DFT results

crystal & space group & method & volume per atom [Å³/atom] & experimental value \\
\hline
FeCoB$_2$ & Pmn2$_1$ & MACE-MPA-0 (machine-learned potential) & 7.7 & - \\
cubic perovskite cesium trichlorostannate & - & r²SCAN & 34.6 & volume 33.35 Å³/atom (diffraction) \\
C49 zirconium disilicide & - & GGA-PBE & 16.8 & volume 16.79 Å³/atom (diffraction) \\
Co4SiGe3 & Im-3m & PET-OMat-S (machine-learned potential) & 12.1 & - \\
MgGeO$_3$ (magnesium metagermanate) & C2/m & rigid-ion Morse (force field) & 11.1 & MgGeO3 (C2/c): volume 10.88 Å³/atom (293 K, diffraction) \\
CrCTe & Pmn2$_1$ & GGA-PBE & 15.4 & - \\
HfTiO4 & P21/m & MACE-MPA-0 (machine-learned potential) & 11.9 & - \\
In3PAsSb & Imm2 & GGA-PBEsol & 29.0 & - \\
WP (tungsten monophosphide) & P6$_3$mc & MACE-MPA-0 (machine-learned potential) & 15.9 & WP (Pnma): volume 14.39 Å³/atom (diffraction) \\
HfTiSi$_2$ & Pmc2$_1$ & GGA-PBE & 16.1 & - \\
CoPt$_2$CuAl$_8$ & Cmmm & GGA-PBE & 16.8 & - \\
LiCuS$_2$ & Pnnm & GGA-PBEsol & 16.0 & - \\
In4GaAs5 & Imm2 & PET-MAD-S 1.6+D3(BJ) (machine-learned potential) & 26.8 & - \\
Ta$_2$Co & I4/mcm & EAM (force field) & 15.7 & volume 15.49 Å³/atom (diffraction) \\
Ga$_2$PN & P-4m2 & LDA & 15.1 & - \\
body-centered cubic elemental tantalum & - & GGA-PBEsol & 17.7 & volume 18.06 Å³/atom (diffraction) \\
BaSrZrRuO6 & F-43m & MACE-MPA-0 (machine-learned potential) & 14.0 & - \\
TiMoWNiGe8 & Pm & PET-OMat-S (machine-learned potential) & 16.3 & - \\
cubic dimagnesium germanide & - & GGA-PBE & 22.0 & - \\
ZnSnN$_2$ (zinc tin nitride) & Pca2$_1$ & GGA-PBE & 14.1 & - \\
Sc$_3$In$_2$N$_5$ & C2/m & r²SCAN & 11.9 & - \\
PtCu$_4$ & Immm & GGA-PBEsol & 12.2 & - \\
CoNi$_2$Ge$_6$ & Immm & GGA-PBE & 15.6 & - \\
CsKAgBiI$_6$ & F-43m & GGA-PBEsol & 42.3 & - \\
beta-thorium chloride & - & CHGNet 0.3.0 (machine-learned potential) & 29.6 & volume 26.88 Å³/atom (diffraction) \\
SbAs (antimony arsenide) & R3m & PW91 & 27.2 & SbAs (R-3m): volume 25.35 Å³/atom (diffraction) \\
GeSi$_2$O$_6$ & C222 & rigid-ion Morse (force field) & 14.9 & - \\
YB$_2$C$_2$ & P4/mbm & PET-MAD-S 1.6 (machine-learned potential) & 10.4 & - \\
CdZnTe$_2$ & R3m & SevenNet-l3i5+D3(BJ) (machine-learned potential) & 31.4 & - \\
2H-tantalum disulphide & P6$_3$/mmc & vdW-DF-cx & 19.0 & volume 19.18 Å³/atom (diffraction) \\
Sn$_2$GeSe$_6$ & P-31m & PBEsol+D3(BJ) & 22.9 & - \\
SrCa$_2$La & P4/mmm & GGA-PBEsol & 40.9 & - \\